First-principles data

r²SCAN+rVV10 run on Ag3AsSe4 (P21), no spin finished: atomic volume = 24.0 Å³ per atom
DFT (r2SCAN) run on fluorite-type CoSi2 (Fm-3m) finished: atomic volume = 12.5 Å³ per atom [lab value: volume 12.87 Å³/atom (diffraction)]
r²SCAN+rVV10 run on Zn4TeSe3 (P-43m) finished: atomic volume = 23.8 Å³ per atom
HSEsol run on Ge26SiTe27 (Fm-3m), without spin polarization finished: atomic volume = 25.9 Å³ per atom
r²SCAN+U run on Nd8Cr7RhO24 (P-1) finished: atomic volume = 11.6 Å³ per atom
r²SCAN+rVV10 run on Bi3AsS6 (P21/m) finished: atomic volume = 25.7 Å³ per atom
r²SCAN+rVV10 run on CsYbS2 (P63/mmc) finished: atomic volume = 27.9 Å³ per atom
hybrid DFT (HSE06) run on Zn4BeS5 (I-4m2) finished: atomic volume = 18.8 Å³ per atom
DFT (r2SCAN) run on Ti3VGa2N2 (P3m1) finished: atomic volume = 12.6 Å³ per atom
r²SCAN+rVV10 run on Ba3AlO5 (I4/mcm) finished: atomic volume = 16.7 Å³ per atom
DFT (LDA) run on Pt2NiSn (I4/mmm) finished: atomic volume = 14.6 Å³ per atom
DFT (r2SCAN) run on Sc3S4 (P63/m) finished: atomic volume = 23.5 Å³ per atom
DFT (LDA) run on Ca2Pt2Ge (C2/c) finished: atomic volume = 19.9 Å³ per atom
DFT (r2SCAN) run on Ag3InF6 (P21/c) finished: atomic volume = 14.8 Å³ per atom
DFT (r2SCAN) run on Zr6O (P-31m), no spin finished: atomic volume = 20.5 Å³ per atom
DFT (r2SCAN) run on Rh3Al5 (Cmmm) finished: atomic volume = 13.9 Å³ per atom
DFT (r2SCAN) run on ScMo (P4/nmm) finished: atomic volume = 19.6 Å³ per atom
DFT (r2SCAN) run on CeNiZn (P-62m) finished: atomic volume = 18.0 Å³ per atom
DFT (r2SCAN) run on Zr4Zn2N (Fd-3m) finished: atomic volume = 17.2 Å³ per atom
DFT (r2SCAN) run on L21 Co2FeGa finished: atomic volume = 11.4 Å³ per atom [lab value: volume 11.80 Å³/atom (diffraction)]
DFT (r2SCAN) run on Hf5N4 (C2/m), without spin polarization finished: atomic volume = 12.8 Å³ per atom
DFT (r2SCAN) run on Lu2CdS4 thiospinel finished: atomic volume = 24.3 Å³ per atom [lab value: volume 23.41 Å³/atom (diffraction)]
HSEsol run on La15Mo8SbO48 (Cm) finished: atomic volume = 15.6 Å³ per atom
r²SCAN+rVV10 run on Aurivillius-phase SrBi2Ta2O9 (Cmc21) finished: atomic volume = 13.6 Å³ per atom [lab value: volume 14.20 Å³/atom (diffraction)]
hybrid DFT (HSE06) run on Ca2SnO4 (Fd-3m) finished: atomic volume = 14.3 Å³ per atom [lab value: Ca2SnO4 (Pbam): volume 13.02 Å³/atom (diffraction)]
r²SCAN+rVV10 run on Ag2PS3 (P21/c) finished: atomic volume = 20.6 Å³ per atom [lab value: volume 20.92 Å³/atom (diffraction)]
r²SCAN+rVV10 run on MnIn31Te16S32 (Cm) finished: atomic volume = 30.8 Å³ per atom
r²SCAN+rVV10 run on CaZnSi (P63/mmc) finished: atomic volume = 20.8 Å³ per atom
DFT (r2SCAN) run on WAl4 (Cm) finished: atomic volume = 15.8 Å³ per atom
DFT (r2SCAN) run on Ta16AgC8As7 (P-6m2) finished: atomic volume = 14.2 Å³ per atom
r²SCAN+U+rVV10 run on NiGe(BO3)2 (R-3) finished: atomic volume = 8.5 Å³ per atom
DFT (r2SCAN) run on Ca2SiO4 (Fd-3m) finished: atomic volume = 12.1 Å³ per atom [lab value: Ca2SiO4 (P21/c): volume 12.33 Å³/atom (diffraction)]